Simulation summary

PBE+D3(BJ) gives the (0 1 0) face of InAl₂P₃ (Imm2) (11.9 Å thick film) a CBM depth below vacuum of 4.48 eV. r²SCAN gives the (11-20) face of GaAlNP (R3m) (8.6 Å thick film) a CBM depth below vacuum of 4.37 eV. HSE06@PBE predicts that the (0 0 1) face of rocksalt LiBr (Fm-3m) (13.8 Å thick film) has a CBM depth below vacuum of 1.41 eV. GGA-PBEsol predicts that the (1 0 0) face of ordered Hf₀.₅Ti₀.₅O₂ (Pmn2₁) (5.8 Å thick film) has a CBM depth below vacuum of 3.36 eV. r2SCAN+D3(BJ) predicts that a free-standing 2D crystal of AsSbCl₃I₃ (P3) (1 layer thick) (remark: doubtful) has a CBM depth below vacuum of 3.87 eV. GGA-PBEsol gives the (1 1 0) face of stishovite (SiO₂) (P4₂/mnm) (14.8 Å thick film) a CBM depth below vacuum of 4.01 eV. Measurements on SiO2 (phase not stated) find an electron affinity of 0.9 eV. GGA-PBE predicts that the (1 0 0) face of Ta₂O₅ (Pmmn) (9.6 Å thick film) has a CBM depth below vacuum of 3.69 eV. When Ta2O5 (phase not stated) is measured, the electron affinity is 3.3 eV. PBE+D3(BJ) predicts that the (1 1 0) face of B3 AlP (5.8 Å thick film) has a CBM depth below vacuum of 5.16 eV. GGA-PBEsol gives the (11-20) surface of MgScGaO4 (R3m) (8.2 Å film) (remark: doubtful: the cells may differ in a second way, such as a distortion that only some of them made, so their differences needn't come from the stated change) a CBM depth below vacuum of 2.68 eV. GGA-PBE predicts that the (0 0 1) face of NaH (Fm-3m) (7.2 Å thick film) has a CBM depth below vacuum of 0.96 eV. GGA-PBEsol gives a neutral vacant sulfur site (site 3 of 3) in a sheet of SnPt₂S₃Se₃ (periodic cell with 27 atoms) (remark: doubtful) a CBM depth below vacuum of 4.55 eV. GGA-PBE gives neutral selenium on the tellurium site in a sheet of InGaSeTe (periodic cell with 36 atoms) (remark: doubtful) a CBM depth below vacuum of 4.60 eV. optB86b-vdW predicts that the (1 1 0) face of zincblende AlSb (8.7 Å thick film) has a CBM depth below vacuum of 4.29 eV. As measured, it has an electron affinity of 3.6 eV ((110) face, photoelectric threshold minus the band gap). r²SCAN gives a sheet of BiSc2SbTe6 (remark: doubtful) a CBM depth below vacuum of 4.30 eV. rev-vdW-DF2 predicts that a free-standing 2D crystal of W₂MoS₄Se₂ (Cm) (1 layer thick) has a CBM depth below vacuum of 4.04 eV. GGA-PBEsol predicts that the (11-20) face of CuPt-type GaAs₀.₅Sb₀.₅ (8.3 Å thick film) has a CBM depth below vacuum of 3.99 eV. AM05 gives the (100) surface of orthorhombic MgGeN2 (Pna21) (5.5 Å film) a CBM depth below vacuum of 3.10 eV. HSE06@PBE predicts that the (10-10) surface of 2H-SiC (P63mc) (5.3 Å film, hydrogen-capped) has a CBM depth below vacuum of 1.27 eV. r2SCAN+D3(BJ) predicts that a free-standing 2D crystal of 3R-MoS₂ (R3m) (3-layer) (remark: doubtful) has a CBM depth below vacuum of 4.34 eV. In experiments on MoS2 (P63/mmc), the electron affinity is 4 eV. GGA-PBEsol predicts that the (100) surface of Cu2NI (C2) (4.7 Å film) has a CBM depth below vacuum of 5.02 eV. PBEsol+D3(BJ) predicts that the (0 0 1) face of Cs₂O (Pnnm) (10.5 Å thick film) has a CBM depth below vacuum of 1.32 eV. Measurements on Cs2O (phase not stated) find an electron affinity of 0.6 eV (approximate, layer in S-1 photocathode). GGA-PBE gives the (11-20) face of InGaPAs (P3m1) (6.2 Å thick film) a CBM depth below vacuum of 4.31 eV. optB88-vdW gives a free-standing 2D crystal of 1T-PtSe₂ (2-layer) a CBM depth below vacuum of 4.78 eV. r²SCAN gives a slab cut parallel to the (11-20) plane of ordered Cd₀.₂₅Zn₀.₇₅S (~8 Å thick, indexed on the ordered crystal's axes, outermost S replaced by Te) a CBM depth below vacuum of 3.50 eV.